HSE06+D3 run on C15H10O2 [P-1] finished: volume = 10 Å³ per atom; vs observed: volume 9.78 Å³/atom (296 K, diffraction)
DFT (PBEsol) run on CsCl-type BrCs, under biaxial strain of -2.4% in the (110) plane finished: energy relative to the unstrained cell = 4.982 meV/atom, mean in-plane stress, positive in tension = -0.904 GPa
DFT (PBEsol) run on Co4Fe4NiPt [No. 38], uniaxial strain ε = -4.5% along [001] finished: calculated band gap = 0.0 eV
BEEF-vdW run on Fe2ScO [I41/amd], on the lattice of Fe2InO finished: magnetic moment = 0.0 μB per atom
r2SCAN+D3(BJ) run on CS2 [P42/mnm], at 2 GPa finished: lowest optical phonon at the zone centre (negative if imaginary) = 80.09 cm⁻¹
r2SCAN meta-GGA run on BaYMn4P4 [P4/mmm], at 1.5 GPa (remark: doubtful) finished: volume = 16 Å³ per atom
r2SCAN+D3(BJ) run on FOP [No. 4], uniaxial strain ε = +1.2% along [001] finished: calculated band gap = 4.3 eV
DFT-LDA run on AsPZn [No. 156] finished: bulk modulus = 83 GPa